{"compound": "orthorhombic CuFeCoSnGe", "space_group": "No. 51", "system": "spins up-up-down-down", "method": "DFT (PBEsol)", "largest local magnetic moment (spin contribution) [μ_B]": 1.247, "DOS within ~0.4 eV of EF [states/eV per atom]": 0.739}
{"compound": "36H-silicon carbide", "space_group": "No. 156", "system": "+1.5% uniaxial strain along [0001]", "method": "DFT (PBEsol)", "computed Eg (direct) [eV]": 2.830, "measured": "unstrained SiC (3C, F-43m): smallest direct gap = 5.8 eV (X5v-X1c critical point transition, assigned with band calculation, reflectivity)"}
{"compound": "InAl5As5Sb", "space_group": "Cm", "system": "+0.8% uniaxial strain along [010]", "method": "r2SCAN meta-GGA", "V/N [Å³ per atom]": 24.9}
{"compound": "rhombohedral Y3MoSe6", "space_group": "No. 148", "method": "SOGGA", "remark": "doubtful: it includes the strain energy of another functional's geometry", "formation energy from the elements [eV/atom]": -1.34}
{"compound": "rhombohedral ordered Sr0.5Ca0.5SO4", "space_group": "No. 148", "system": "-0.8% uniaxial strain along [0001]", "method": "DFT (PBEsol)", "CBM effective mass [m_0]": 0.49}
{"compound": "LuZrN2", "space_group": "P4/mmm", "method": "PET-OMat-S (machine-learned potential)", "V/N [Å³ per atom]": 12.6}
{"compound": "hexagonal Ba3RhC3N3", "space_group": "No. 176", "system": "+0.8% uniaxial strain along [11-20]", "method": "HSE06 hybrid DFT", "computed Eg (direct) [eV]": 1.542}
{"compound": "ScInS2", "space_group": "P-3m1", "method": "SCAN", "DOS within ~0.2 eV of EF [states/eV per atom]": 0.032}
{"compound": "tetragonal BaLiSeF", "space_group": "No. 129", "method": "SevenNet-0 (machine-learned potential)", "bulk modulus [GPa]": 42}
{"compound": "orthorhombic iron disilicide", "space_group": "No. 64", "system": "-3% biaxial strain in the (100) plane", "method": "r2SCAN meta-GGA", "V/N [Å³ per atom]": 11.7, "measured": "unstrained FeSi2 (Cmce): volume = 12.54 Å³/atom (diffraction)"}
{"compound": "trigonal ordered Ta0.5Nb0.5C", "space_group": "No. 164", "system": "at 12 GPa", "method": "DFT (PBEsol)", "V/N [Å³ per atom]": 12.4}
{"compound": "trigonal Nb2CSTe", "space_group": "No. 156", "method": "RPA@r2SCAN", "formation energy from the elements [eV/atom]": -0.85}